Calculated properties

Al3BiLa2O9 (space group #165) | BEEF-vdW | mean atomic volume: 11 Å3/atom
LaSr2O3 (space group #139) | r2SCAN+rVV10 | mean atomic volume: 17 Å3/atom
Tb3HfS6 (space group P21/m) | r2SCAN+rVV10 | mean atomic volume: 20 Å3/atom
Ba2In2O4(O2) (space group Amm2) | r²SCAN | mean atomic volume: 16 Å3/atom
RaHfSe3 (space group Pnma) | r2SCAN+rVV10 | mean atomic volume: 29 Å3/atom
Pd3CuO4 (space group #53) | r2SCAN+U | mean atomic volume: 12 Å3/atom
rhombohedral Sn2K2O3 | r2SCAN+rVV10 | mean atomic volume: 21 Å3/atom [lab value: volume = 21.28 Å³/atom (diffraction)]
BaSr2Hf6N9 (space group P63/mmc) | r²SCAN | mean atomic volume: 14 Å3/atom
ordered Sn0.5Ge0.5Se (space group #160) | r2SCAN+rVV10 | mean atomic volume: 25 Å3/atom
Os3NiLa2 (space group #166) | r²SCAN | mean atomic volume: 19 Å3/atom
InBiS2 (space group #166) | r²SCAN | mean atomic volume: 26 Å3/atom
MgRbCsGeTe4 (space group #23) | r2SCAN+rVV10 | mean atomic volume: 36 Å3/atom
Be2Ni4Si (space group #139) | r²SCAN | mean atomic volume: 10 Å3/atom
Ti2LaBaO5N (space group #26) | r²SCAN | mean atomic volume: 13 Å3/atom
wurtzite-derived MgGeN2 | HSE | mean atomic volume: 12 Å3/atom
Zr3Si2 (space group #127) | r²SCAN | mean atomic volume: 19 Å3/atom
UPb2BaRb2O9 (space group #164) | HSE | mean atomic volume: 16 Å3/atom
Ta2HfMg3Nd2La2Ba2O18 (space group #14) | r²SCAN | mean atomic volume: 13 Å3/atom
Sn2SrAs2 (space group #166) | r²SCAN | mean atomic volume: 28 Å3/atom [lab value: volume = 27.27 Å³/atom (diffraction)]
ordered Hg0.2Cd0.4Zn0.4 (space group #166) | r2SCAN+rVV10 | mean atomic volume: 19 Å3/atom
ErRbO2 (space group #166) | r2SCAN0 | mean atomic volume: 16 Å3/atom [lab value: volume = 16.66 Å³/atom (diffraction)]
Re4VTa2Hf (space group #166) | r²SCAN | mean atomic volume: 16 Å3/atom
VCrAgO3F3 (space group #19) | r2SCAN+U | mean atomic volume: 13 Å3/atom
Ru4Zr2ScEr (space group #123) | r²SCAN | mean atomic volume: 17 Å3/atom
K3LuAs2O8 (space group #164) | r2SCAN+rVV10 | mean atomic volume: 15 Å3/atom
CuCsO2 (space group #148) | r2SCAN+U | mean atomic volume: 20 Å3/atom [lab value: CuCsO2 (Cmcm): volume = 21.59 Å³/atom (diffraction)]
VTaO4 (space group #65) | r2SCAN+U | mean atomic volume: 11 Å3/atom
BeLu2O4 (space group #62) | r²SCAN | mean atomic volume: 12 Å3/atom
AlBiSiS4 (space group #68) | r²SCAN | mean atomic volume: 27 Å3/atom
InCdKSb2 (space group #62) | rev-vdW-DF2 | mean atomic volume: 34 Å3/atom
Cr2BaO4 (space group #59) | r2SCAN+U | mean atomic volume: 13 Å3/atom [lab value: volume = 13.37 Å³/atom (diffraction)]
Ba3Pd2S (space group Cmmm) | r²SCAN | mean atomic volume: 32 Å3/atom